Simulation summary

formula, space group, theory, result, experimental value
shandite Ni₃Pb₂S₂, -, r2SCAN, mean atomic volume 17.8 Å3/atom, volume = 17.51 Å³/atom (diffraction)
wurtzite zinc telluride, "P6₃mc, #186", "r²SCAN, averaged at 300 K", average effective mass of holes 0.77 m₀, "ZnTe (phase not stated): hole mass = 0.6 m_e (300 K, zincblende and wurtzite not distinguished)"
LiCaLaN2, P3m1, r²SCAN+rVV10, "maximum electromechanical coupling coefficient k_t² 15.8 %; piezoelectric charge coefficient d_33 along the direction of its maximum 78.3 pC/N; highest longitudinal piezoelectric stress constant 2.73 C m⁻²; maximum effective transverse piezoelectric coefficient e31,f 4.76 C m⁻²; piezoelectric voltage coefficient g_33 along the direction of its maximum 124.3 mV m/N; highest thin-film figure of merit for energy harvesting (e31,f²/ε) 47.8 GPa", -
clinopyroxene ZnSiO3, C2/c, r2SCAN, mean atomic volume 11.1 Å3/atom, volume = 11.05 Å³/atom (diffraction)
RhCuBe₂, "Fm-3m, #225", r2SCAN, magnetization M 0.00 μB per atom, -
niobium pentoxide (Nb₂O₅), "P2/m, #10", HSE06, calculated lowest direct bandgap 3.68 eV; calculated density 5.20 g/cm3, "Nb2O5 (orthorhombic, Pbam): band gap = 3.5 eV; Nb2O5 (phase not stated): density = 4.47 g/cm³"
ordered Mg₀.₂Zn₀.₈Ag, "C2/m, #12", r2SCAN, calculated energy gap 0.00 eV, -
LiZnPS4, I-4, r²SCAN+rVV10, m_h* along the heaviest direction 1.33 m₀; energy separation to the next band at the valence band maximum 0.72 eV; smallest direct gap between the first and second conduction bands near the band edge 1.04 eV; closest approach in energy of the top valence band to the next lower band around the VBM 0.51 eV, -
Hg₅As₂I₄, "I-4, #82", r²SCAN+rVV10, electron effective mass 0.14 m₀, -
half-Heusler TiRhSb, F-43m, r2SCAN, electron effective mass 0.72 m₀, -
Li₂HgGeSe₄, "Pmn2₁, #31", r2SCAN, mean atomic volume 24.9 Å3/atom, -
Cu₄TiS₄, "I-42m, #121", r²SCAN+rVV10, E_f -0.72 eV/atom, -
RuCuBe₂, "P4/mmm, #123", PBEsol, magnetization M 0.00 μB per atom, -
merenskyite (palladium ditelluride), -, r²SCAN+rVV10, exfoliation energy 39.0 meV/Å²; exfoliation energy without dispersion correction 18.5 meV/Å², -
ramsdellite-type titanium dioxide, -, r2SCAN, calculated density 3.90 g/cm3; energy above the convex hull of competing phases 57 meV/atom; E_coh 6.71 eV/atom, density = 3.87 g/cm³ (TiO2-R (ramsdellite)); TiO2 (phase not stated): cohesive energy = 435 kcal/mol
TiTeSe, "P3m1, #156", "r²SCAN, from the optical spectrum", "ω_p,intra 1.97 eV", -